| crystal | symmetry | case | theory | remark | computed bandgap [eV] | expt. |
|---|---|---|---|---|---|---|
| rhombohedral palladium platinum telluride (Pd<sub>3</sub>PtTe<sub>6</sub>) | R3m | - | HSE06 | - | 0.00 | - |
| cubic copper(I) phosphide | Pm-3m | - | GW (G₀W₀@r²SCAN) | - | 0.83 | - |
| Pb7Sn2 | P-31m | - | LDA | - | 0.00 | - |
| trigonal HgCdSeTe | P3m1 | - | PBEsol0 | - | 0.87 | - |
| tetragonal manganese cobalt germanide (Mn<sub>2</sub>CoGe) | P4/mmm | +3% (001) biaxial strain, out-of-plane dimension fixed | HSE12 | doubtful: it relaxed to a cell whose proportions differ from the given one's by over 8% | 0.00 | - |
| tetragonal molybdenum tungsten oxide (MoWO<sub>6</sub>) | P4mm | ε_[110] = -1.6%, uniaxial | HSE06@PBE | - | 1.48 | - |
| BaSrO4 | C2/m | at 12 GPa | HSE06 | - | 4.14 | - |
| rhombohedral Ag<sub>2</sub>MnSeO<sub>6</sub> | R3 | constrained to the Ag<sub>2</sub>MnTeO<sub>6</sub> lattice | PBE0-1/3 | - | 3.27 | - |
| ScAs | P63/mmc | - | OFR2 | - | 0.00 | ScAs (Fm-3m): band gap 0 eV (metallic, no gap) |
| rhombohedral silver arsenate | R3c | ε_[11-20] = +1%, uniaxial | CAM-B3LYP | - | 4.50 | unstrained Ag3AsO4 (P-43n): band gap 1.55 eV (powder, diffuse reflectance) |
| Cl | Cmce | +1.5% uniaxial strain along [100] | QSGW | doubtful: the step to a band edge, which was taken from another method's bands, may not hold here | 7.45 | - |
| RuNiAl2 | P4/mmm | +3% biaxial strain in the (100) plane | GGA-PBEsol | - | 0.00 | - |